Simulation summary

* rhombohedral V<sub>2</sub>ZnN (R-3m), on the lattice of Ti2ZnN: vdW-DF-C09 density of states within about 0.2 eV of the Fermi level 0.657 states/eV per atom, mean Fermi velocity 2.904 10⁵ m/s
* cubic ordered Mg<sub>0.5</sub>Zn<sub>0.5</sub>Lu (Fm-3m): r2SCAN electron-phonon coupling constant λ 0.357, electrons' mean free path at 300 K 4.831 nm
* rhombohedral Mg<sub>2</sub>SnGeO<sub>6</sub> (R3): r2SCAN+D3(BJ) mean electronic relative permittivity 3.494, long-wavelength refractive index (mean over directions) 1.869, birefringence (extraordinary less ordinary index) -0.092
* rhombohedral Na<sub>2</sub>SiTeO<sub>6</sub> (R3): r2SCAN+D3(BJ) mean electron mass 0.54 electron masses
* Ti2SnN (P63/mmc): PBEsol energy of formation -1.23 eV per atom
* CdZnGa6 (P4/mmm): HSE06 lowest optical phonon at the zone centre (negative if imaginary) 21.81 cm⁻¹
* monoclinic SO<sub>3</sub> (P2<sub>1</sub>/c): HSE06+D3(BJ) volume 13.3 Å³ per atom [expt.: volume 13.78 Å³/atom (diffraction)]
* orthorhombic CaLaNi (Cmcm): r2SCAN (remark: without LO-TO splitting) top optical phonon 163 cm⁻¹
* trigonal AsSeCl (P3m1): LDA hole mass (harmonic mean over directions) 0.762 m_e
* ZrSi7 (Fm-3m), on the lattice of ZrAl7: PBEsol (remark: doubtful) density of states within about 0.2 eV of the Fermi level 0.438 states/eV per atom
* rhombohedral ordered PbS<sub>0.6</sub>Se<sub>0.4</sub> (R-3m), -4.5% uniaxial strain along [0001], other dimensions held: CAM-B3LYP calculated band gap 2.72 eV
* cubic Be<sub>4</sub>Se<sub>3</sub>O (P-43m), on the lattice of Be4S3O: r2SCAN lowest optical phonon at the zone centre (negative if imaginary) 153.2 cm⁻¹, mean electronic relative permittivity 5.814, long-wavelength refractive index (mean over directions) 2.411, birefringence (extraordinary less ordinary index) 0.000
* CdSn3S4 (P4/mmm): r2SCAN energy of formation -0.48 eV per atom
* tetragonal Ti<sub>4</sub>Ni<sub>4</sub>In<sub>2</sub>BiSb (I-4), -1% biaxial strain in the (001) plane: r2SCAN+SOC volume 17.2 Å³ per atom
* trigonal In<sub>2</sub>Ga<sub>2</sub>As<sub>3</sub>Sb (P3m1), at 1.5 GPa: SevenNet-0 (machine-learned potential) (remark: without LO-TO splitting) top optical phonon 223 cm⁻¹
* trigonal W<sub>2</sub>CrSe<sub>4</sub>Te<sub>2</sub> (P3m1), -2.4% uniaxial strain along [0001]: rVV10 (remark: not the ground state; doubtful) energy relative to the unstrained cell 2.359 meV/atom, uniaxial stress, positive in tension -1.475 GPa